Calculated properties

* WRu2Ni3Al4 in P4mm: MS0 DOS near EF (about ±0.2 eV) 0.576 states/eV per atom
* CsTlSe in P4/nmm: SevenNet-0 (machine-learned potential) (remark: doubtful: it relaxed to a cell whose proportions differ from the given one's by over 8%) C11 18.40 GPa, C12 19.29 GPa, C13 13.98 GPa, C33 25.14 GPa, C44 1.49 GPa
* 1T-SnSe2 in P-3m1, #164: PBEsol+D3(BJ) calculated smallest valence-to-conduction band gap at the same k-point 1.032 eV; vs lab value: smallest direct gap = 1.62 eV (CdI2 type, single crystal, 300 K, forbidden direct transitions, optical absorption edge)
* Si6 V1 W2 in Immm, #71, at p = 8 GPa: PET-OMAD-S (machine-learned potential) average volume per atom 13 Å^3/atom
* tetragonal tungsten bronze K3Li2Nb5O15 in P4/mbm, #127, (110) biaxial strain, ε = +1.5%: r2SCAN me* 0.54 m₀
* Li8 O16 Se3 W1 in P2, #3: LDA average volume per atom 10 Å^3/atom
* InSe in I4/mmm: LDA average volume per atom 23 Å^3/atom
* Ga1 Ir3 Mg2 in R-3m, #166, lattice parameters set to Mg2Co3Ga values: SevenNet-l3i5 (machine-learned potential) C44 21.65 GPa, Poisson's ratio from the Hill-averaged bulk and shear moduli 0.409, longitudinal wave velocity of the polycrystalline aggregate 5.226 km s⁻¹, transverse elastic wave velocity in the polycrystal 2.046 km s⁻¹, elastic-constant Debye temperature TD 286.2 K
* ordered AlSb0.875As0.125 in Fmm2, #42: r2SCAN longitudinal wave velocity of the polycrystalline aggregate 4.980 km s⁻¹, transverse elastic wave velocity in the polycrystal 2.849 km s⁻¹, elastic-constant Debye temperature TD 308.1 K
* As1 Hg1 Sb1 in P3m1, #156, (0001) biaxial strain, ε = +2%: MS2 average in-plane stress (tensile positive) -0.018 GPa
* Cd1 K2 Se4 Si1 in I-42m, #121: HSE06 me* 0.24 m₀
* C1 Ge6 Si5 in Pm, #6: r2SCAN average volume per atom 20 Å^3/atom
* YSc3BN5 in Imm2: MACE-MPA-0 (machine-learned potential) lowest Γ-point phonon frequency excluding acoustic modes (imaginary reported as negative) -523.2 cm-1
* Ag1 Au1 Ni2 Sb4 in P2/m, #10: BEEF-vdW DOS near EF (about ±0.2 eV) 0.387 states/eV per atom
* Ba1 Cu5 Mg5 Sr1 in Pmmm, #47: r2SCAN average volume per atom 21 Å^3/atom
* Ta2Co5NiAl4 in I4/mmm: rev-vdW-DF2 (remark: doubtful: it includes the strain energy of another functional's geometry) formation enthalpy -0.5 eV per atom
* C7H7ClO4 in P-1, at 2 GPa: r2SCAN+D3(BJ) (remark: doubtful: two programs disagree under rVV10) directional harmonic mean hole mass ⟨1/mh*⟩⁻¹ 3.104 m₀
* Cl4 Os1 in Cmmm, #65: rev-vdW-DF2 cell length a 7.949 Å, b 8.110 Å, unit-cell parameter c 3.593 Å, crystal density 4.761 g cm⁻³, nearest-neighbor distance averaged over all atoms 2.318 Å; vs lab value: a = 7.929, b = 8.326, c = 3.56 Å (experimental cell quoted from Inorg. Chem. 16, on the paper's own axes); Cl4 Os1 (cubic, P4332): density = 4.38 g/cm³
* TaW2C2 in R-3m: r2SCAN DOS near EF (about ±0.2 eV) 0.359 states/eV per atom
* Al8 Nb1 Ni2 in Immm, #71, (100) biaxial strain, ε = +4.5%: r2SCAN+rVV10 average volume per atom 15 Å^3/atom
* Ba1 F2 in P4/nmm, #129: HSE06+BSE binding energy Eb of the lowest-energy direct exciton 1.224 eV, lowest dipole-allowed exciton energy 7.255 eV, refractive index at 589 nm including excitonic effects 1.658; vs lab value: Ba1 F2 (Fm-3m): refractive index = 1.47 (at 800 nm)
* S1 Se2 Te1 Zn4 in Cm, #8, ε_[010] = +1.2%, uniaxial: HSE06@PBE calculated smallest valence-to-conduction band gap at the same k-point 1.822 eV
* Al3 Co4 Ta1 in I4/mmm, #139: PBEsol cell length a 4.085 Å, unit-cell parameter c 11.55 Å, crystal density 8.574 g cm⁻³, nearest-neighbor distance averaged over all atoms 2.483 Å
* Au1 La1 Sb2 Zn1 in P3m1, #156, lattice parameters set to LaAuZnAs2 values: HSE06 calculated band gap 0.0 eV